Simulation summary

r2SCAN+D3(BJ) gives a sheet of Sb2SeTe2 (two layers, turned 180°, Te over Se) (remark: doubtful) an electron affinity χ of 5.02 eV.
EAM (force field) gives trigonal CoPtNi$_{4}$Cu$_{2}$ [P3m1] (1/1 superlattice) a bulk modulus B of 152 GPa.
HSE06@PBE predicts that a 2D sheet of ZrAsBr (bilayer, one layer rotated by 180°, As directly above Br) has a computed minimum vertical band gap of 2.018 eV.
r²SCAN predicts that a 2D sheet of Bi$_{2}$Se$_{2}$Te has a computed minimum vertical band gap of 1.656 eV.
rigid-ion Morse (force field) predicts that Mg2SnGeO6 [Cm] (1 + 1 superlattice) has a bulk modulus B of 125 GPa.
PBE gives zinc-blende GaP [F-43m] (remark: doubtful) a conduction-band effective mass of 0.10 m_0. Experimentally, it has an electron mass of 0.35 m_e (298 K).
PBEsol gives cubic Cs$_{2}$CdPbCl$_{6}$ [Fm-3m] a theoretical density of 4.194 g/cc, a mean nearest-neighbour (NN) spacing of 2.865 Å, an a-axis length of 10.81 Å and a mean Cl–neighbor distance (2 nearest neighbors) of 2.703 Å.
PBE+D3+SOC gives a 2D sheet of ordered GaSe$_{0.5}$S$_{0.5}$ (parallel-stacked bilayer, S on top of Se) (remark: doubtful) a valence band maximum below the vacuum level of 5.50 eV.
PW91 gives tetragonal Ta$_{4}$MoWCo$_{2}$ [P4/mmm] (1/1 superlattice) a mean density of states in a window of roughly ±0.4 eV centred on E$_{F}$ of 0.692 states/eV per atom, a spin polarisation in the vicinity of the Fermi level of 24.58 % and a largest local magnetic moment (spin contribution) of 1.047 Bohr magnetons.
LDA gives a 2D sheet of InGaSeTe (remark: doubtful) an electron affinity χ of 4.83 eV.
PBE gives a 2D sheet of ordered InTe$_{0.5}$Se$_{0.5}$ a computed bandgap of 1.17 eV.
WC gives GeSiO4 [I41md] a computed bandgap of 2.99 eV.
PBE+D3(BJ) gives VMoSSeTe2 [P3m1] (2 + 2 superlattice) an atomic volume of 20.9 A^3/atom.
PBE+D3(BJ) gives a 2D sheet of HfSeTe (bilayer, 180° twist, Te on top of Te) an a-axis length of 3.805 Å, a mean nearest-neighbour (NN) spacing of 2.737 Å, a distance between the outermost atomic planes of 9.852 Å and a centre-to-centre interlayer spacing of 6.473 Å.
MACE-MPA-0 (machine-learned potential) predicts that rhombohedral SbAsFeGaO$_{6}$ [R3] (2/2 superlattice) (remark: not the ground state) has an atomic volume of 13.8 A^3/atom.
LDA gives hexagonal LuAuGe [P6$_{3}$mc] an a-axis length of 4.347 Å, a unit-cell edge length c of 6.952 Å, a theoretical density of 12.98 g/cc, a mean nearest-neighbour (NN) spacing of 2.686 Å and a mean Ge–neighbor distance (10 nearest neighbors) of 2.898 Å. In experiments on it, a = 4.377, c = 7.117 Å (single crystal, 295 K, single-crystal X-ray diffraction).